Calculated properties

Q: What does r2SCAN give for As3BrHg2 (C2/c)?
A: The mean atomic volume is 26.1 Å³/atom.

Experiment gives NbO6Sr2Y (P21/c) a band gap of 3.9 eV (powder, diffuse reflectance).
Q: What does HSE06 give for double perovskite NbO6Sr2Y?
A: The computed direct gap E_g^dir is 4.97 eV, the bandgap calculated with spin–orbit coupling (SOC) is 4.94 eV, the density is 5.38 g/cm3 and the energy above the lowest-energy combination of other phases is -17 meV per atom.

Q: What does r2SCAN give for GeIr2Nb2Si (P2_1/c)?
A: The shear elastic modulus is 118 GPa and the modulus of elasticity is 306 GPa.

Q: What does r2SCAN give for a (100)-oriented surface of GaGeMn (P4/nmm)?
A: The specific surface energy is 1.04 J m-2.

Task: estimate the DD-RSH-CAM with spin-orbit coupling result for AsInTeZn (R3m).
Answer: computed bandgap 1.01 eV

Task: estimate the r2SCAN result for a (201)-oriented surface of N4YZr3 (Cmmm).
Answer: electron work function 1.83 eV

Task: estimate the r2SCAN result for OSc2Sr (R-3m).
Answer: incompressibility 55 GPa

Q: What does r2SCAN give for the (311) surface of MgTa2O6 (Pbcn)?
A: The specific surface energy is 1.23 J m-2.

Q: What does r2SCAN+rVV10 give for Br6CdZr (P-31c)?
A: The shear elastic modulus is 8 GPa and the modulus of elasticity is 21 GPa.

Q: What does the study of adsorption in HSE06 (starting from r2SCAN+rVV10's structures) give for the (210) surface of AgSb2Te3Cl (P21/m)?
A: The energy of adsorption of CO from the Heyd–Scuseria–Ernzerhof (HSE06) functional is -0.19 eV.

Task: estimate the r2SCAN+rVV10 result for a (210)-oriented surface of MnP-type GePt.
Answer: specific surface energy 1.37 J m-2

Task: estimate the r2SCAN result for PSeTi2 (P-6m2).
Answer: formation energy -1.25 eV/atom

Q: What does r2SCAN give for SiTaZr (I4/mmm)?
A: The incompressibility is 162 GPa.

Q: What does r2SCAN+rVV10, Reuss's bound at 300 K give for Au3La2Sb (Pmm2)?
A: The r2SCAN Reuss-averaged bulk modulus at 300 K is 74.0 GPa.

Q: What does r2SCAN give for Pb3Sn3Y10 (P-62m)?
A: The computed bandgap is 0.00 eV.

Task: estimate the PBEsol result for a dilute Fe solute in Nb5Si3 (I4/mcm).
Answer: enthalpy of solution of Fe 0.21 eV, E_sol(Fe) at the solubility limit 0.53 eV and change in crystal volume on incorporating a single iron impurity -7.4 Å³